Simulation summary

| Formula | Symmetry | Case | Method | Remark | Result | measured |
|---|---|---|---|---|---|---|
| Cu2HgSnTe4 | I-4 | - | HSE06 hybrid DFT | - | calculated least direct gap 0.35 eV; calculated band gap with spin-orbit coupling 0.10 eV | - |
| Ca-In compound CaIn | Pm$\bar{3}$m | - | r2SCAN+rVV10 | - | energy of formation -0.58 eV/atom | - |
| L21 Ru$_{2}$FeSi | - | - | r2SCAN+rVV10 | - | net moment 1.02 μB/atom | - |
| ordered Cu$_{2}$Hg$_{0.875}$Cd$_{0.125}$GeS$_{4}$ | Cm | - | r2SCANh | - | net moment 0.00 μB/atom | - |
| scandium sesquisulfide (Sc$_{2}$S$_{3}$) | Fddd | copper at the scandium position (Cu$_{\mathrm{Sc}}$) | the study of a defect (r2SCAN, along one configuration coordinate) | - | width of the defect's emission band at half its height, at 300 K 0.35 eV; defect's Huang-Rhys factor 12.9 | - |
| ZnAl$_{4}$As$_{4}$Se | R3m | neutral missing selenium atom (v$_{\mathrm{Se}}$), at the Se-rich extreme | r2SCAN meta-GGA | - | defect formation energy 3.91 eV | - |
| yttrium tantalum nitride YTa$_{2}$N$_{4}$ | Cmcm | interstitial chlorine (Cl$_{\mathrm{i}}$) | r2SCAN meta-GGA | - | change of the cell's net moment with one Cl atom added 0.00 μB | - |
| monoclinic Li2ZrO3 | C2/c | - | r2SCAN meta-GGA | - | calculated least direct gap 4.48 eV | smallest direct gap = 5.5 eV (powder, UV-vis diffuse reflectance) |
| Gd-Os compound Gd$_{2}$Os | I4/mmm | (001) surface plane | r2SCAN+rVV10 | - | work function 3.42 eV | - |
| lead tin telluride PbSn$_{3}$Te$_{4}$ | R3m | spin-restricted | HSEsol | - | calculated least direct gap 0.28 eV; density 6.99 g/cm³ | - |
| Li$_{2}$PbSiO$_{4}$ | P3$_{1}$21 | - | r2SCAN meta-GGA | - | volume 11.6 Å³/atom | - |
| calcium lanthanum carbide CaLa$_{2}$C | P$\bar{3}$m1 | - | r2SCAN meta-GGA | - | volume 31.8 Å³/atom | - |
| strontium platinum copper silicide Sr$_{2}$Pt$_{3}$CuSi$_{4}$ | P$\bar{4}$m2 | (103) surface plane | r2SCAN meta-GGA | - | adsorption energy of whole H2S in r2SCAN -0.60 eV | - |
| In$_{3}$PS$_{2}$ | Immm | - | r2SCAN meta-GGA | - | energy of formation -0.48 eV/atom | - |
| potassium silver titanium telluride KAg$_{3}$TiTe$_{4}$ | P$\bar{4}$3m | - | r2SCAN+rVV10 | - | volume 33.7 Å³/atom | - |
| cerium silver zinc arsenide CeAgZnAs$_{2}$ | P3m1 | - | r2SCAN+rVV10 | - | largest atomic moment 1.02 μB; magnetisation 0.00 T; lead of parallel spins over the best other order -2 meV per magnetic atom | - |
| 1T-zirconium ditelluride | - | - | r2SCAN+rVV10 | - | barrier to sliding 3.77 meV/Å²; barrier to sliding, at the harder gap if there are two 3.77 meV/Å² | - |
| In$_{2}$GeTe | I$\bar{4}$2d | start: HSE06 | G0W0 from HSE06 | - | least direct gap by G0W0 from HSE06 0.46 eV; excess of the least direct gap over the band gap by G0W0 from HSE06 0.00 eV | - |
| Cs2SnBi2 | C2/m | - | r2SCAN+rVV10 | - | energy of formation -0.41 eV/atom | - |
| Mn$_{5}$GeSi$_{2}$ | Amm2 | interstitial oxygen (O$_{\mathrm{i}}$) | r2SCAN meta-GGA | - | binding energy of one added O atom 2.51 eV; volume that one added O atom takes up 4.7 Å³; change of the cell's net moment with one O atom added 0.74 μB | - |
| Nb-Rh-Au compound Nb$_{6}$RhAu | Pm$\bar{3}$ | (210) surface plane | GGA-PBEsol | - | work function 4.23 eV | - |
| lead yttrium nitride PbY$_{4}$N$_{3}$ | P6$_{3}$/mmc | - | r2SCAN meta-GGA | - | net moment 0.00 μB/atom | - |
| ruthenium aluminum germanide Ru$_{3}$Al$_{2}$Ge | P$\bar{3}$m1 | (11$\bar{2}$0) surface plane | r2SCAN meta-GGA | - | surface energy 2.17 J/m2 | - |
| defect chalcopyrite CdGa2S4 | I-4 | - | HSE06 hybrid DFT | - | calculated least direct gap 3.37 eV | smallest direct gap = 3.25 eV (thiogallate, 300 K, forbidden transition, optical) |
| rubidium copper telluride RbCuTe$_{3}$ | P2$_{1}$/c | (100) surface plane | r2SCAN+rVV10 | may be polar | surface energy 0.25 J/m2 | - |
| (111)-oriented zinc-blende cobalt mononitride surface | - | spin-restricted | r2SCAN meta-GGA | - | surface energy 1.32 J/m2 | - |
| manganese platinum germanide MnPt$_{7}$Ge$_{2}$ | I4/mmm | - | r2SCAN meta-GGA | - | largest atomic moment 4.17 μB; magnetisation 0.00 T; size of the spin polarisation at Fermi level 0.00 %; lead of parallel spins over the best other order -9 meV per magnetic atom | - |
| thorium(IV) nitride (Th$_{3}$N$_{4}$) | R$\bar{3}$m | - | r2SCAN meta-GGA | - | bulk modulus 155 GPa | - |
| AlTeBr | Pnma | - | r2SCAN+rVV10 | - | volume 32.5 Å³/atom | - |
| magnesium plumbide (Mg$_{2}$Pb) | Fm$\bar{3}$m | - | r2SCAN meta-GGA | - | energy of formation -0.17 eV/atom | formation enthalpy = -52.72 kJ/mol |
| CuGaOS | P2$_{1}$/c | - | r2SCAN meta-GGA | - | energy of formation -1.07 eV/atom | - |
| cesium gallium selenide Cs$_{3}$GaSe$_{3}$ | P2$_{1}$/c | - | r2SCAN+rVV10 | - | elongation of the equilibrium shape 1.122; flatness of the equilibrium shape 1.2; share of the equilibrium shape on its main form of face 29 %; mean surface energy of the equilibrium shape 0.27 J/m²; formation energy of a 5 nm particle -1.229 eV per atom; sphericity of the equilibrium shape 0.90 | - |